DFT results

Crystal & Space group & System & Theory & Result & experimental value \\
\hline
ordered Ge0.25Si0.75 & P3m1 & biaxially strained by -1.5% in the (0001) plane & r²SCAN & directional harmonic mean hole mass ⟨1/mh*⟩⁻¹ 0.223 m_e; strain energy 6.947 meV atom⁻¹; average in-plane normal stress (+ tensile, − compressive) -3.639 GPa & - \\
tetragonal TlInTe2 & - & shear strain of +4.5% between the [100] and [001] directions & LDA & directional harmonic mean hole mass ⟨1/mh*⟩⁻¹ 0.426 m_e & - \\
PtCu3 & Pmmm & - & MS2 & mean density of states in a window of roughly ±0.2 eV centred on EF 0.365 states/eV per atom; average vF 6.836 10⁵ m/s & - \\
H2TeO3 & P1 & - & r2SCAN+D3(BJ) & conduction-band effective mass 0.83 m_e & - \\
InAl3C3 & P-6m2 & - & PBEsol & V/N 13.5 Å³ per atom & - \\
Cs3TlCl6 & Fm-3m & - & HSE06@PBE & calculated direct gap Eg,dir 4.127 eV & - \\
GeSiN2O & Cm & -3.6% equibiaxial strain in (001), other strain components zero & GW (G₀W₀@PBEsol) & calculated electronic band gap 6.26 eV & - \\
zinc-blende BeSe & F-43m & - & revPBE+D3(BJ) & mean high-frequency relative permittivity 6.052; long-wavelength refractive index n∞ averaged over polarisation directions 2.460; optical anisotropy Δn (ne − no) 0.000 & electronic permittivity = 6.1 \\